Simulation summary

Hf1 N4 Ti4 [I4/m] by rev-vdW-DF2 => DOS within ~0.2 eV of EF 0.494 states/eV per atom
Au2 Pd3 Sn2 [C2/m] by PBEsol => DOS within ~0.2 eV of EF 0.310 states/eV per atom, Hill-averaged shear modulus GH 31.23 GPa, Young's modulus (Voigt–Reuss–Hill average) 87.38 GPa, νH 0.399, polycrystalline longitudinal sound velocity 3.747 km s⁻¹, transverse sound velocity vt of the polycrystalline aggregate 1.538 km s⁻¹
HfMn2P2, (100) film, about 8 Å thick (on the ordered crystal's own axes), with Fe for the outermost Mn by r²SCAN (remark: doubtful) => DOS within ~0.2 eV of EF 0.659 states/eV per atom, spin polarization P close to the Fermi level -5.66 %, largest local spin magnetic moment μ_spin 1.757 μB
Hf3SiN [Cmcm] by PBEsol => compression modulus 187 GPa
HfTiN2 [P-3m1] by LDA (remark: doubtful: it includes the strain energy of another functional's geometry) => heat of formation -2.37 eV atom⁻¹
Ag1 Br2 Cl2 Li1 Tl2 [Pmm2] by vdW-DF-C09 => cell volume per atom 27.2 Å^3/atom
Ba1 Cu2 O2 [I4_1/amd] by r²SCAN => cell volume per atom 16.5 Å^3/atom; vs expt.: volume 16.48 Å³/atom (diffraction)
CrIr4, (110) film, about 8 Å thick ({210} on the underlying cubic axes) by PBEsol+SOC => DOS within ~0.2 eV of EF 1.322 states/eV per atom, largest local spin magnetic moment μ_spin 0.913 μB, highest atom-resolved orbital moment mL in absolute value 0.049 μB